First-principles data

Within optB88-vdW, GaAlO$_{3}$ (Cm, no. 8) is found to have a calculated VBM–CBM gap of 3.3 eV. As measured, GaAlO3 (alloy, R-3c) has a band gap of 6.45 eV (film, XPS energy-loss onset). Within HSE06@PBE, Ba3GeS4 (Pm-3m) (remark: doubtful: the k-mesh, or the interpolation on it, may be too coarse) is found to have a calculated VBM–CBM gap of 1.9 eV.